Computed values

ScNaS2 (R-3m) by DFT (PBEsol) (remark: without LO-TO splitting) -> highest zone-center phonon 364 cm-1
Sn2SeTe (R-3m) by DFT (PBEsol) (remark: without LO-TO splitting) -> highest zone-center phonon 147 cm-1
SrGaBS4 (P4/nbm) by DFT (r2SCAN) (remark: without LO-TO splitting) -> highest zone-center phonon 633 cm-1
cubic Hf3N4 (I-43d) by DFT (r2SCAN) (remark: without LO-TO splitting) -> highest zone-center phonon 703 cm-1
ScSe (P63/mmc) by DFT (r2SCAN) (remark: without LO-TO splitting) -> highest zone-center phonon 251 cm-1
CdCaNaSb (F-43m) by PET-OMAD-S (machine-learned potential) (remark: without LO-TO splitting) -> highest zone-center phonon 168 cm-1
ZnCuIrSr (R3m) by DFT (r2SCAN) (remark: without LO-TO splitting) -> highest zone-center phonon 239 cm-1
PtMoNbTi (F-43m), constrained to the TiNbMoCo lattice by SevenNet-l3i5 (machine-learned potential) (remark: without LO-TO splitting) -> highest zone-center phonon 237 cm-1
AlCuNi (Amm2), constrained to the NiCuGa lattice by SevenNet-l3i5 (machine-learned potential) (remark: without LO-TO splitting) -> highest zone-center phonon 389 cm-1
Au5YBa2S6 (C2/m) by DFT (r2SCAN) (remark: without LO-TO splitting) -> highest zone-center phonon 319 cm-1
ScZr3N (Pm-3m) by MACE-MPA-0 (machine-learned potential) (remark: without LO-TO splitting) -> highest zone-center phonon 438 cm-1
InMoHf2 (P4/mmm) by WC (remark: without LO-TO splitting) -> highest zone-center phonon 193 cm-1
elpasolite LuNaCs2Br6 (Fm-3m) by DFT (PBEsol) (remark: without LO-TO splitting) -> highest zone-center phonon 181 cm-1
stannite Cu2HgGeS4 (I-42m), -1.5% uniaxial strain along [110] by DFT (PBEsol) (remark: without LO-TO splitting) -> highest zone-center phonon 371 cm-1
Sn2Au (Pnnm), +4.5% biaxial strain in (010), no Poisson relaxation by PET-OMat-S (machine-learned potential) (remark: doubtful: it relaxed to a cell whose proportions differ from the given one's by over 8%; without LO-TO splitting) -> highest zone-center phonon 115 cm-1
Al3CuTi4 (P4/mmm) by DFT (PBEsol) (remark: without LO-TO splitting) -> highest zone-center phonon 321 cm-1
AlCu6Ta (P4/mmm) by DFT (PBEsol) (remark: without LO-TO splitting) -> highest zone-center phonon 302 cm-1
ZnMg2Se2Te (I-4m2) by DFT (PBEsol) (remark: without LO-TO splitting) -> highest zone-center phonon 317 cm-1
GaIn6P3As4 (R3m) by DFT (PBEsol) (remark: without LO-TO splitting) -> highest zone-center phonon 344 cm-1
AlGaInP3 (C222_1) by DFT (PBEsol) (remark: without LO-TO splitting) -> highest zone-center phonon 423 cm-1
Sn2HfS5Se (Cm), -1.5% [001] uniaxial strain by PET-MAD-S 1.6+D3(BJ) (machine-learned potential) (remark: without LO-TO splitting) -> highest zone-center phonon 339 cm-1
Sn2AuInAg2 (P-4m2) by HISS (remark: without LO-TO splitting) -> highest zone-center phonon 157 cm-1
C2HgN2S2 (P21/c) by HSE06+D3(BJ) (remark: without LO-TO splitting) -> highest zone-center phonon 2258 cm-1 [observed: C2HgN2S2 (C2/m): highest zone-centre phonon = 2112 cm⁻¹ (Raman spectroscopy)]
OsRbF6 (R-3m), constrained to the CsOsF6 lattice by DFT (r2SCAN) (remark: without LO-TO splitting) -> highest zone-center phonon 670 cm-1